1. Sc₂Mg in Cmcm: PBEsol incompressibility 52 GPa
2. rock-salt HfN in Fm-3m: r2SCAN magnetic moment 0.00 Bohr magnetons per atom
3. Ag₂CdSiSe₄(001) in I-42m: r²SCAN+rVV10 (remark: may be polar) surface energy 1.10 J m-2
4. Sc2FeSi2 in C2/m: PBEsol shear modulus G 80 GPa, Young's modulus E 199 GPa
5. CdBeS₂ in Pna2₁: r²SCAN+U, scaled to measurement Eem(Mn²⁺) from r²SCAN+U 2.24 eV
6. orthorhombic Ca₃AsN: r²SCANh atomic volume 21.3 Å³/atom; vs lab value: volume 21.59 Å³/atom (diffraction)
7. Zr₂NiGe₂(20-1) in C2/m, spin polarization neglected: r2SCAN work function φ 3.26 eV
8. Y₃GaO₆ in Cmc2₁: r2SCAN E_form -3.45 eV/atom
9. La2MgGeO6 in R-3: r²SCAN+U, scaled to measurement Eem(Mn²⁺) from r²SCAN+U 1.67 eV
10. Co₄Zn in I4/m: r2SCAN atomic volume 11.4 Å³/atom
11. Lu₃SbO₇ in Cmcm: HSE06 computed Eg^dir 4.93 eV, bandgap calculated with spin–orbit coupling (SOC) 4.62 eV
12. Ca₃Mg₂Cu₂P₄ in P-3m1, point defect Naᵢ: the study of a defect (r²SCAN, against HSE06's band edges) mid-gap defect formation energy in the most favourable chemical-potential limit 1.45 eV, interstitial formation energy at mid-gap (elemental reference) 1.45 eV
13. In₂GeSe in R-3m: r²SCAN+rVV10 computed bandgap 0.00 eV
14. SrHf₁₅Ge₁₆ in Cm, spin polarization neglected: r2SCAN E_form -0.63 eV/atom
15. MgPt₂Al in Fm-3m: r2SCAN magnetic moment 0.00 Bohr magnetons per atom
16. BiMoO₄ in Cmcm, neutral point defect V(O): r2SCAN vacancy-induced Δμ_tot 0.87 μ_B
17. Zr2AlN in P63/mmc, (10-10) surface: RPBE energy of hydrogen adsorption with the revised Perdew–Burke–Ernzerhof (RPBE) functional -0.76 eV, adsorption energy of OH calculated with the RPBE functional -1.762 eV, ΔE(*H) − ΔE(*OH) (GGA-RPBE) 1.00 eV
18. Hf3Sn2 in P4/mbm, (100) surface: r2SCAN work function φ 3.90 eV
19. HfTa₃C₄ in Cmmm: r²SCAN, for its lowest face surface energy 1.73 J m-2, work function 3.45 eV
20. 3R-silver indium oxide(01-12): DD-RSH-CAM, as a correction to r²SCAN+rVV10 depth of the valence band maximum below the vacuum level from DD-RSH-CAM 6.82 eV, DD-RSH-CAM electron affinity 4.39 eV
21. rubidium-intercalated graphite (RbC₈): r2SCAN magnetic moment 0.00 Bohr magnetons per atom
22. La₄Co₂Sn₅ in C2/m: r2SCAN incompressibility 61 GPa
23. stannite CuZn₂InS₄: r2SCAN optical dielectric constant calculated with r2SCAN 6.57
24. MgHg₂Te₃(010) in Cc: r²SCAN+rVV10 electron affinity at the semilocal level 4.76 eV, VBM depth below vacuum (semi-local functional) 5.43 eV